Crystal & Space group & System & Theory & Remark & Result & experiment \\
\hline
LiSrGaP2 & I-4m2, #119 & uniaxial [110] strain of -1% & GGA-PBEsol & - & lowest ω_opt(Γ) (< 0 if imaginary) 78.87 cm-1 & - \\
In2PSb & P3m1, #156 & using the In2PAs cell parameters & GGA-PBE & - & lowest ω_opt(Γ) (< 0 if imaginary) 11.68 cm-1 & - \\
Ba2TiPbO6 & Fm-3m, #225 & - & SevenNet-l3i5 (machine-learned potential) & - & lowest ω_opt(Γ) (< 0 if imaginary) 55.88 cm-1 & - \\
WMoS2Se2 & P-6m2 & +3% biaxial strain in the (0001) plane & PBE+D3(BJ) & - & lowest ω_opt(Γ) (< 0 if imaginary) 30.39 cm-1 & - \\
LiPSe2 & C2/m, #12 & - & WC & - & lowest ω_opt(Γ) (< 0 if imaginary) 73.28 cm-1 & - \\
AlB2-type tungsten diboride & P6/mmm, #191 & - & PET-OMat-S (machine-learned potential) & - & lowest ω_opt(Γ) (< 0 if imaginary) 224.6 cm-1 & - \\
OsBC & P-6m2, #187 & - & GGA-PBE & - & lowest ω_opt(Γ) (< 0 if imaginary) -217.0 cm-1 & - \\
HgBe3S3Se & P3m1, #156 & - & GGA-PBE & - & lowest ω_opt(Γ) (< 0 if imaginary) 39.20 cm-1 & - \\
BaMnPbBi & Imm2, #44 & - & PET-OMat-S (machine-learned potential) & doubtful: it relaxed to a cell whose proportions differ from the given one's by over 8% & lowest ω_opt(Γ) (< 0 if imaginary) 10.54 cm-1 & - \\
RuSi2 & Fm-3m & on the lattice of CoSi2 & GGA-PBE & - & lowest ω_opt(Γ) (< 0 if imaginary) 373.6 cm-1 & - \\
Nb2CN & P-3m1, #164 & - & GGA-PBE & - & lowest ω_opt(Γ) (< 0 if imaginary) 160.8 cm-1 & - \\
PtCuAl & F-43m, #216 & - & GGA-PBE & - & lowest ω_opt(Γ) (< 0 if imaginary) 176.3 cm-1 & - \\
TiAl2 & Fm-3m, #225 & - & GGA-PBE & - & lowest ω_opt(Γ) (< 0 if imaginary) 228.9 cm-1 & - \\
Ge3SSeTe & P3m1 & - & DFT-LDA & - & lowest ω_opt(Γ) (< 0 if imaginary) 63.37 cm-1 & - \\
SnSi7 & Amm2, #38 & biaxially strained by -1% in the (001) plane & r²SCAN & - & lowest ω_opt(Γ) (< 0 if imaginary) 63.79 cm-1 & - \\
hexagonal lanthanum sesquioxide & - & uniaxial [0001] strain of -2% & GGA-PBE & - & lowest ω_opt(Γ) (< 0 if imaginary) 100.5 cm-1; mean electronic dielectric constant ε∞ 4.790; polarization-averaged long-wavelength refractive index 2.189; birefringence Δn (ne − no) -0.017 & unstrained La2O3 (P-3m1): electronic permittivity 4 (from refractive index squared), refractive index 2.03 (at 589 nm) \\
PtMgSe2 & C2/m, #12 & - & PET-MAD-S 1.6 (machine-learned potential) & - & lowest ω_opt(Γ) (< 0 if imaginary) 94.98 cm-1 & - \\
cubic SrF2 & Fm-3m & -1% biaxial strain in the (110) plane & GGA-PBEsol & - & lowest ω_opt(Γ) (< 0 if imaginary) 216.9 cm-1; mean electronic dielectric constant ε∞ 2.289; polarization-averaged long-wavelength refractive index 1.513 & SrF2 (Fm-3m): electronic permittivity 2.07 (on a single crystal); unstrained SrF2 (Fm-3m): refractive index 1.4316 (at 1319 nm) \\
wurtzite indium monoantimonide & - & biaxially strained by -0.8% in the (0001) plane & GGA-PBE & - & lowest ω_opt(Γ) (< 0 if imaginary) 26.38 cm-1 & - \\
MoSe2 (molybdenum(IV) selenide) & - & atomically thin sheet, uniaxially strained in-plane by +2%, normal to a shortest lattice vector, remaining dimensions unchanged & GGA-PBE & - & lowest ω_opt(Γ) (< 0 if imaginary) 159.6 cm-1 & - \\
Ru5NiGe3Si3 & Imm2, #44 & - & SevenNet-l3i5 (machine-learned potential) & - & lowest ω_opt(Γ) (< 0 if imaginary) 59.12 cm-1 & - \\
YSc & P-6m2, #187 & biaxially strained by -1.2% in the (0001) plane & GGA-PBE & - & lowest ω_opt(Γ) (< 0 if imaginary) 108.5 cm-1 & - \\
InTe (indium(II) telluride) & R3m, #160 & using the InSe cell parameters & r2SCAN+D3(BJ) & - & lowest ω_opt(Γ) (< 0 if imaginary) 37.10 cm-1 & - \\
orthorhombic tridymite (SiO2) & C2221 & +0.8% uniaxial strain along [100] & SevenNet-l3i5+D3(BJ) (machine-learned potential) & - & lowest ω_opt(Γ) (< 0 if imaginary) 51.96 cm-1 & - \\